According to PBE0@PBE, the (11-20) surface of Al3PAs2 (space group P3m1) (8.0 Å film) has an ionization potential (IP) of 6.27 eV.

When GaSb (F-43m) is measured, the shear modulus is 34.2 GPa (isotropic average of measured elastic constants), the Young's modulus is 76 GPa (sphalerite), the C11 is 88.38 GPa (zinc blende, 300 K), the C12 is 41.2 GPa (single crystal, 298 K, adiabatic), the C44 is 43.3 GPa (cubic, 298 K) and the Poisson's ratio is 0.3 (sphalerite). According to PET-MAD-S 1.6 (machine-learned potential), zinc-blende GaSb (space group F-43m) has a Hill-averaged shear modulus GH of 28.70 GPa, an aggregate Young's modulus Y (VRH) of 71.96 GPa, a single-crystal elastic constant C11 of 74.39 GPa, a single-crystal elastic constant C12 of 35.85 GPa, a single-crystal elastic constant C44 of 37.48 GPa and a Poisson's ratio from the Hill-averaged bulk and shear moduli of 0.254.

According to PBE, a 2D sheet of TaWS4 has a work function φ of 5.87 eV.

At the MACE-MPA-0+D3(BJ) (machine-learned potential) level, rhombohedral InGaO3 (space group R3c) shows an enthalpy of mixing ΔH_mix from the R-3c end members In2O3 and Ga2O3 of 20.37 meV/atom.

According to PBE, spinel ZnIn2O4 (space group Fd-3m) (remark: doubtful: it includes the strain energy of another functional's geometry) has an E_form of -1.51 eV per atom.

At the r2SCAN level, a Zn-for-Mg substitution (Zn_Mg) (site 3 of 3) in hexagonal LiMg7 (space group P-6m2) (under +0.5% of biaxial strain in the (0001) plane, 1 in 21) shows a mean density of states in a window of roughly ±0.4 eV centred on EF of 0.342 states/eV per atom.

According to PBEsol, a neutral Na-on-In antisite (Na_In) in rhombohedral NaInSe2 (space group R-3m) (28-atom cell) has an average outward displacement of the defect's nearest neighbors of 0.182 Å and a maximum displacement of a host atom from its unrelaxed position of 0.184 Å.

According to SevenNet-l3i5 (machine-learned potential), the (100) surface of tetragonal SrSc2HfGe2 (space group I4mm) (6.3 Å film) has a surface energy γ of 0.81 J m-2.

According to RPBE, a Ga-for-Ge substitution (Ga_Ge) in monoclinic GeSi2N4 (space group P21/m) (1 in 4) (remark: doubtful: it includes the strain energy of another functional's geometry) has a substitution energy E_sub of 1.08 eV.

At the PBE level, a (001) slab of KI (about 11 Å thick, with Cs for the outermost K) shows an ionization potential (IP) of 4.98 eV.

According to PET-OMAD-S (machine-learned potential), an Al-for-Zn substitution (Al_Zn) in kesterite Cu2ZnSiSe4 (1 in 4) has a substitution energy E_sub of 0.14 eV.

At the PBE level, a neutral Lu-on-Re antisite (Lu_Re) in cubic LuReNiAl (space group F-43m) (32-atom cell, from the pure elements) (remark: doubtful: it includes the strain energy of another functional's geometry) shows a formation energy of 0.02 eV.

At the PET-OMat-S (machine-learned potential) level, the (11-20) surface of WAlN2 (space group P3m1) (6.0 Å film) shows a surface energy γ of 1.56 J m-2.

According to PBEsol, a C-for-P substitution (C_P) in trigonal CaCd2P2 (space group P-3m1) (1 in 12) has a substitution energy E_sub of 3.83 eV.

At the r2SCAN level, cubic Bi5Si3 (space group Pm-3m) shows a ρ of 8.425 g/cm^3, a ⟨dNN⟩ of 3.030 Å, a lattice parameter a of 6.060 Å, a Si–neighbour distance averaged over the 6 closest atoms of 3.030 Å and a Bi–neighbour distance averaged over the 6 closest atoms of 3.030 Å.

At the HSE06 level, a neutral Mo vacancy (V_Mo) in a sheet of MoSTe (under +1% of biaxial strain in its plane, 36-atom cell) (remark: doubtful) shows an ionization potential (IP) of 4.78 eV.

According to r2SCAN, PdNiSi2 (space group Pmm2) has a mean atomic volume of 12.8 A^3/atom.

According to WC, a Ti-for-vanadium substitution (Ti_V) in rhombohedral LiVF3 (space group R3c) (12.5% Ti) has a calculated largest gap near EF of 0.608 eV and a calculated E_LUMO − E_HOMO of 0.298 eV.

At the PBE level, orthorhombic KNaLa2Sn4O12 (space group Pmm2) (remark: doubtful: the cell and its end members may not have kept one structure) shows an enthalpy of mixing ΔH_mix from the Amm2 end members KLaSn2O6 and NaLaSn2O6 of 0.412 meV/atom.

At the r²SCAN+SOC level, a Sb-for-Ge substitution (Sb_Ge) (next to 1 Si and 3 Sn) in trigonal Sn2SiGe3 (space group P3m1) (1 in 12) (remark: doubtful: it includes the strain energy of another functional's geometry) shows a substitution energy E_sub of 0.71 eV.

According to PBE+U, the (010) surface of orthorhombic Cd2MnS3 (space group Imm2) (18.1 Å film) has a total magnetic moment per atom of 0.83 μB per atom.

According to r2SCAN, a neutral O vacancy (V_O) (site 1 of 2) in tetragonal Fe2TeO6 (space group P42/mnm) (36-atom cell, from the pure elements) (remark: not the ground state; doubtful: it includes the strain energy of another functional's geometry) has a formation energy of 0.57 eV.

Experimentally, bulk SnO (P4/nmm) has a smallest direct gap of 2.27 eV. At the r2SCAN level, a 2D sheet of orthorhombic SnO (space group Pmn21) (1 layer) shows a calculated Eg (direct) of 3.225 eV.

According to PBEsol, CaYAsS (space group P4/mmm) has an E_form of -1.85 eV per atom.